Simulation summary

compound, symmetry, case, functional, result, measured
TiCuGa2, Cmcm, -, r²SCAN, electronic density of states near the Fermi level (within about 0.2 eV) 0.592 states/eV per atom; shear modulus (VRH average) 54.20 GPa; Hill-averaged Young's modulus 142.3 GPa; polycrystalline Poisson's ratio ν (Hill average) 0.312; polycrystalline P-wave velocity 5.291 km s⁻¹; polycrystalline transverse sound velocity 2.764 km s⁻¹, -
LiAl2TaO6, R-3, -, HSE06, a-axis lattice constant 4.964 Å; c 14.26 Å; density 5.531 g/cm^3; average distance from each atom to its closest neighbor 1.860 Å, -
FePt, R-3m, -, r2SCAN+SOC, electronic density of states near the Fermi level (within about 0.2 eV) 0.804 states/eV per atom; highest spin moment of any atom 3.130 μB; max. abs. orbital moment on a single atom 0.077 μB; E − E(P4/mmm) 143.6 meV per atom, FePt (P4/mmm): ordered moment 2.8 μB (for Fe)
HP1-SiS2, -, sheared by +2.4% between the [010] and [100] axes, G0W0+BSE, binding energy of the first direct exciton 0.687 eV; refractive index at λ = 589 nm from the Bethe–Salpeter equation 2.207, -
Cd5ZnS2Te4, Cm, (001) in-plane biaxial strain of -1.5%, HSE06, theoretical minimum direct energy gap 1.373 eV; strain energy Es 4.118 meV per atom; mean in-plane normal stress in the tension-positive convention -1.290 GPa, -
Ca2Cu3Ga, R-3m, -, GGA-PBEsol, bulk modulus B 71 GPa, -
Ti4AuZn3, P4/mmm, -, SevenNet-l3i5 (machine-learned potential), volume 16.0 Å³ per atom, -
C10H16N2O8Pd, P1, at a pressure of 0.5 GPa, LDA, theoretical band gap Eg 2.44 eV, -
Ti2S3Te, P3m1, at 2 GPa, LDA+SOC, theoretical band gap Eg 0.00 eV, -
LiO4Cl, P42/nmc, -, GGA-PBEsol, elastic stiffness c11 4.47 GPa; elastic stiffness c12 3.63 GPa; elastic stiffness c13 4.51 GPa; elastic stiffness c33 78.35 GPa; elastic stiffness c44 -0.52 GPa, -
baddeleyite-type TaNO, -, -, r2SCAN+rVV10, volume 10.6 Å³ per atom, volume 10.76 Å³/atom (diffraction)
KAgGaBO4, I-4, -, GGA-PBEsol, ΔHf -1.66 eV/atom, -